DFT results

When the (0001) surface of 1T-ZrTe2 [P-3m1] is calculated with r2SCAN+D4, the surface formation energy is 0.13 J m-2.
We ran HSE06 on MgNb2O4 [Pmma] and found that its calculated min. direct gap is 2.13 eV and its calculated energy gap including spin-orbit interaction is 2.00 eV.
Experiment gives BiTe (Fm-3m) a volume of 33.85 Å³/atom (diffraction). When BiTe (bismuth monotelluride) [Fm-3m] is calculated with r2SCAN+rVV10, the mean atomic volume is 33.2 Å3/atom.
We ran r2SCAN on TiV4B6 [Cmmm] and found that its lowest principal value of ρe-ph at 300 K from the r2SCAN functional is 11.67 μΩ·cm, its resistivity ratio of the least conductive to the most conductive direction at the r2SCAN level is 1.24, its phonon-limited resistivity at 77 K from the Ziman formula (r2SCAN) is 0.49 μΩ·cm, its phonon-limited TCR at 300 K is 0.500 % per K, its Drude relaxation time at 300 K (r2SCAN) is 31.8 fs and its r2SCAN plasma frequency is 3.39 eV.
When Hf4B2N3 [P-3m1] is calculated with r2SCAN, the ρ_calc is 12.98 g/cm^3, the energy relative to the most stable decomposition products is 37 meV atom⁻¹, the cohesive energy per atom is 7.40 eV/atom and the DOS at EF is 0.23 per eV per atom.
We ran r2SCAN on ordered Na0.5Li3.5Cu2PbSn [P-42m] and found that its transparency bandwidth above the lowest plasmon energy is 0.21 eV, its bandwidth of hyperbolic dispersion is 0.00 eV, its chroma C* is 58, its L* is 54, its colour coordinate a* is 55 and its b* is -19.
When NaCuAl2Te4 [I-4] is calculated with an optimally tuned hybrid with spin-orbit coupling, the calculated energy gap is 2.67 eV.
When AlZr4S8 [F-43m] is calculated with r2SCAN+rVV10, the minimum plasma energy over polarizations is 2.40 eV, the ωp,mid/ωp,max (principal values) is 1, the flat-surface solar absorptance is 69 %, the luminous transmittance in daylight (200 nm film) is 26 %, the localized surface plasmon resonance quality factor −ε1/ε2 at 555 nm is 0.00 and the reflectance at 555 nm is 20 %.
When AlTiN2 [R-3m] is calculated with r2SCAN, the formation energy per atom is -1.57 eV/atom.
When TiTc2Sb [Fm-3m] is calculated with PBEsol, the ρ_calc is 9.86 g/cm^3, the energy relative to the most stable decomposition products is -32 meV atom⁻¹ and the DOS at EF is 0.53 per eV per atom.
When CuAlSi2As4 [Pc] (temperature: 300) is calculated with HSE06, the lattice thermal conductivity (LTC) along the highest-LTC direction, HSE06-BTE, 300 K is 22.97 W/(m·K), the directionally averaged lattice thermal conductivity κL of the isotopically pure crystal at 300 K from the HSE06 phonon BTE is 22.76 W/(m·K), the Γ_4ph/Γ_total of heat-carrying modes (300 K, BTE, HSE06) is 10.0 %, the HSE06 BTE mean free path Λ50 at 50% thermal conductivity accumulation at 300 K is 372.0 nm, the lattice contribution to the a-axis thermal conductivity at 300 K (HSE06 + BTE) is 22.89 W/(m·K) and the HSE06 phonon thermal conductivity in the b direction at 300 K from Boltzmann transport theory is 21.95 W/(m·K).
When K2LiAsO4 [Pbca] is calculated with r2SCAN, the G-modulus is 11 GPa and the Young's modulus E is 30 GPa.
We ran r2SCAN on ScCr(BO3)2 [R-3] and found that its G-modulus is 101 GPa and its Young's modulus E is 257 GPa.
When Y2Sc4Si6O21 [C2/m] is calculated with r2SCAN, quasi-harmonic to first order, the αc (300 K, r²SCAN) is 0.8 ppm/K.
When KOsF6 (potassium hexafluoroosmate(V)) [R-3] is calculated with PBE0, the calculated min. direct gap is 4.64 eV, the ρ_calc is 4.42 g/cm^3 and the energy relative to the most stable decomposition products is -158 meV atom⁻¹.
We ran r2SCAN on Pd4ZnAl3 (111) [P4/mmm] and found that its surface formation energy is 1.43 J m-2.
We ran r2SCAN+rVV10 on ordered W0.5Mo0.5S2 [P-6m2] and found that its G-modulus is 41 GPa and its Young's modulus E is 101 GPa.
We ran PBEsol on Al3Si [Pm-3m] and found that its ρ_calc is 2.91 g/cm^3, its energy relative to the most stable decomposition products is 78 meV atom⁻¹ and its DOS at EF is 0.38 per eV per atom.
When Li2ZrS3 [C2/m] is calculated with r2SCAN, the εs is 24.6.
We ran r2SCAN on BeB2O4 [R-3] and found that its net magnetization is 0.00 Bohr magnetons per atom.
We ran optB86b-vdW on Ba13O12 [I4/m] and found that its ρ_calc is 5.98 g/cm^3, its energy relative to the most stable decomposition products is 19 meV atom⁻¹ and its DOS at EF is 0.17 per eV per atom.
When TiBe2C2 [P-3m1] is calculated with optB86b-vdW, the net magnetization is 0.00 Bohr magnetons per atom.
When BaCr2Si2O7 [Pnma] is calculated with r2SCAN+U, the net magnetization is 0.00 Bohr magnetons per atom.
We ran HSE06 on ScTa3S6 [R32] and found that its formation energy per atom is -1.52 eV/atom.